With r2SCAN+rVV10, we obtain for Ti₄CaTe₈ (R-3m, No. 166) a mean Bader charge on calcium atoms of 1.45 e, a mean Bader charge on titanium atoms of 1.47 e and a mean Bader charge on tellurium atoms of -0.92 e.

With r2SCAN+rVV10, we obtain for IrTeSe (P3m1) a mean atomic volume of 22 Å³/atom.

With r2SCAN+U, we obtain for Mn₈Bi₃LaO₂₀ (Pm, No. 6) an E above hull of 0.0 meV atom⁻¹, a theoretical density of 6.73 g/cm3 and a DFT+SOC formation energy of -1.969 eV/atom.

Calculations on GaIr₂LaGe (P4/nmm, No. 129) with r2SCAN yield a Ge-4p N(E_F) per eV per Ge atom of 0.25.

With r2SCAN+rVV10, we obtain for AgNaCsCl₃ (P2₁/m, No. 11) an effective mass of holes in the b direction of 1.4 m₀.

Calculations on RhRu₅ (Amm2, No. 38) with r2SCAN yield an interband imaginary permittivity ε″ at 3 eV of 34 and an interband imaginary permittivity ε″ at 5 eV of 8.4.

Calculations on Pa₆BCl₁₅ (Im-3m, No. 229) with r2SCAN+rVV10 yield an average Bader volume of Pa of 21.2 Å^3, an average Bader volume of B of 16.8 Å^3 and an average Bader volume of Cl of 31.2 Å^3.

With r2SCAN+U+rVV10, we obtain for TiAl₂Cl₈ (C2/c, No. 15) a stiffness matrix element C11 of 25.5 GPa, a stiffness matrix element C12 of 10.3 GPa, a stiffness matrix element C13 of 9.0 GPa, a stiffness matrix element C22 of 17.0 GPa, a stiffness matrix element C23 of 6.3 GPa and a stiffness matrix element C33 of 25.0 GPa.

Calculations on ZnRuSc (Imma, No. 74) with r2SCAN yield a (ρλ)_max (worst transport axis) of 12.5 ×10⁻¹⁶ Ω m² and a transport spin polarization of -17 %.

Calculations on AlW₅V₆ (Cmmm, No. 65) with r2SCAN yield an interband imaginary permittivity ε″ at 3 eV of 22 and an interband imaginary permittivity ε″ at 5 eV of 17.

With r2SCAN, we obtain for CuPtZr₄ (I422, No. 97) a closest Pt–Cu contact distance of 2.64 angstrom and a closest Zr–Cu contact distance of 2.84 angstrom.

Calculations on YAuTe2 (Ima2) with r2SCAN+rVV10 yield a bulk modulus of 51 GPa.

With r2SCAN, we obtain for Ga₂In₂Zn (R-3m, No. 166) a ⟨ε_2^inter⟩ (800–2500 nm) of 77.

With r2SCAN, we obtain for LaSrBa₂O₄ (P2/m, No. 10) a Ba-5d N(E_F) per eV per Ba atom of 0.60, a Sr-4d N(E_F) per eV per Sr atom of 0.15, a La-5d N(E_F) per eV per La atom of 0.31, a La-4f N(E_F) per eV per La atom of 0.057 and an O-2p N(E_F) per eV per O atom of 0.022.

With r2SCAN+rVV10, we obtain for InHoPbBr₆ (P-31c, No. 163) an electric field gradient V_zz at Br of -12.0 ×10²¹ V/m², an electric field gradient asymmetry η at the bromine nucleus of 0.24, a Br quadrupolar coupling magnitude of 89.3 MHz and a highest-frequency Br NQR line of 45.1 MHz.

Calculations on ScY₂N₃ (P-3m1, No. 164) with r2SCAN shifted to the HSE06 gap yield a calculated blueshift of the absorption onset from the bandgap of 0.65 eV, a direct optical absorption onset E_onset at 10 μm⁻¹ of 1.78 eV, an α_dir(589 nm) of 18 per μm and a photovoltaic efficiency limit of a 0.5 μm film from direct optical transitions of 15.1 %.

With HSE06, we obtain for C₁₂H₁₂CuN₁₀O₂ (P2₁/c, No. 14) a calculated band gap of 4.1 eV.

Calculations on CrP₂O₆ (C2/c, No. 15) with r2SCAN+U yield a modulus of elasticity in shear of 26.4 GPa, a Young's modulus E of 67.1 GPa, a Poisson ratio of 0.27, a theoretical density of 3.03 g/cm3, a bulk modulus B of 38.7 GPa and a universal elastic anisotropy index of 4.5.

With r2SCAN+U, we obtain for GaFeKF₆ (C2/c, No. 15) a conduction-band effective mass along b of 0.57 m₀, an a-axis electron effective mass of 0.58 m₀ and an effective mass of electrons along the crystallographic c axis of 0.68 m₀.

With r2SCAN+rVV10, we obtain for RbTlIBr (P4/mmm) an average Bader volume of Rb of 28.6 Å^3, an average Bader volume of Tl of 36.2 Å^3, an average Bader volume of I of 55.5 Å^3 and an average Bader volume of Br of 46.6 Å^3.

Calculations on MnPaO3 (R-3c) with r2SCAN+U yield a total magnetic moment per atom of 0.8 Bohr magnetons per atom.

With r2SCAN+rVV10 shifted to the HSE06 gap, we obtain for Hg₃SiSe₂F₆ (P-3m1, No. 164) a refractive index at 589 nm (E ⊥ c) of 2.23 and a refractive index along the c axis at 589 nm of 2.12.

Calculations on RbNpP₂O₈ (P-3, No. 147) with r2SCAN shifted to the HSE06 gap yield a refractive index extrapolated to infinite wavelength of 1.74, an ε_inf of 3.04, a refractive index n (λ = 589 nm) of 1.79, a birefringence in the long-wavelength limit of 0.032, a birefringence at 589 nm of 0.032 and a V_d of 18.

With r2SCAN+rVV10, we obtain for PaCs₅Se₅ (C2, No. 5) a VBM-referenced center of mass of the occupied Se 4p partial DOS of -1.02 eV.

With r2SCAN, we obtain for FeCaOSe (Cmc2₁, No. 36) a bulk modulus of 65 GPa.

With r2SCAN+rVV10, we obtain for SbICl6 (P-1) a VBM-referenced center of mass of the occupied Cl 3p partial DOS of -2.25 eV.

Calculations on Rb2Nb(IO3)6 (R-3) with r2SCAN yield a closest I–O contact distance of 1.80 angstrom, a closest Nb–O contact distance of 2.03 angstrom and a closest Rb–O contact distance of 3.00 angstrom.

Calculations on Li₂Fe₃P₄O₁₄ (P2₁/c, No. 14) with r2SCAN+U yield a stiffness matrix element C11 of 141 GPa, a stiffness matrix element C12 of 51.4 GPa, a stiffness matrix element C13 of 49.8 GPa, a stiffness matrix element C22 of 132 GPa, a stiffness matrix element C23 of 59.8 GPa and a stiffness matrix element C33 of 132 GPa.

Calculations on InSb₃ (Amm2, No. 38) with r2SCAN+rVV10 yield a n(In 5s) per atom summed over filled states of 1.3, an indium 5s band centre (filled states only, Fermi level at zero) of -5.22 eV, a n(In 5p) per atom summed over filled states of 1.8, a n(Sb 5s) per atom summed over filled states of 1.7, an antimony 5s band centre (filled states only, Fermi level at zero) of -9.12 eV and a n(Sb 5p) per atom summed over filled states of 3.2.

Calculations on PtPd₂Si (Fmmm, No. 69) with r2SCAN yield a formation energy from the elements of -0.5 eV/atom.

With r2SCAN+U, we obtain for Pb2CoPuO6 (C2/m) a mean atomic volume of 14 Å³/atom.

With r2SCAN, we obtain for KClO₃ (Pnma, No. 62) a mean atomic volume of 17 Å³/atom. In the lab, it shows a volume of 17.35 Å³/atom (296 K, diffraction).